Computed values

| Compound | Space group | Theory | Result | measured |
|---|---|---|---|---|
| Gd2VZnAs2O2 | P-4m2 | hybrid DFT (HSE06) | calculated gap of one spin 2.02 eV | - |
| LaCrO4 | I4_1/amd | r2SCAN+U | mean Bader charge (La) 2.25 e; mean Bader charge (Cr) 2.12 e; mean Bader charge (O) -1.09 e | - |
| SrY2GeN4 | Cmcm | DFT (r2SCAN) | distance to the next valence band 0.00 eV | - |
| TlIn5S8 | Cm | DFT (r2SCAN) | mean electron mass 0.59 electron masses | - |
| SrZnIn4 | Cmcm | DFT (r2SCAN) | field gradient Vzz (Sr) -1.20 ×10²¹ V/m²; field gradient's asymmetry (Sr) 0.67; quadrupole coupling size (Sr) 8.85 MHz; highest NQR line (Sr) 1.42 MHz; field gradient Vzz (Zn) 0.16 ×10²¹ V/m²; field gradient's asymmetry (Zn) 0.29 | - |
| CsUO3F | P2_1/m | r2SCAN shifted to the HSE06 gap + SOC | refractive index at 589 nm (at 51° from c) 1.80; refractive index at 589 nm (at 30° from a) 1.90; refractive index at 589 nm (along b) 1.92 | - |
| LiC5H3O2N4·2H2O | P1 | r2SCAN+rVV10 | elastic constant (C11) 36.7 GPa; elastic constant (C12) 37.7 GPa; elastic constant (C13) 18.0 GPa; elastic constant (C22) 52.9 GPa; elastic constant (C23) 25.8 GPa; elastic constant (C33) 91.2 GPa | - |
| Zr6RhBi | Pm-3 | DFT (r2SCAN) | states at the Fermi level per eV per atom of its element (Zr 4d) 1.21; states at the Fermi level per eV per atom of its element (Rh 4d) 0.35; states at the Fermi level per eV per atom of its element (Bi 6s) 0.019; states at the Fermi level per eV per atom of its element (Bi 6p) 0.15 | - |
| K4Nb2S11 | Pca21 | r2SCAN+rVV10 | volume 25.5 Å³ per atom | volume = 25.87 Å³/atom (293 K, diffraction) |
| Rb2CdThSe4 | P2/m | r2SCAN+rVV10 | energy of formation -1.51 eV per atom | - |
| TiVMnFe | F-43m | DFT (r2SCAN) | mean Bader basin volume (Ti) 10.1 Å³; mean Bader basin volume (V) 11.7 Å³; mean Bader basin volume (Mn) 15.7 Å³; mean Bader basin volume (Fe) 15.9 Å³ | - |
| Mg2CoRhSb2 | Ibam | DFT (r2SCAN) | site moments (Co) 1.24 μB; site moments (Rh) 0.05 μB | - |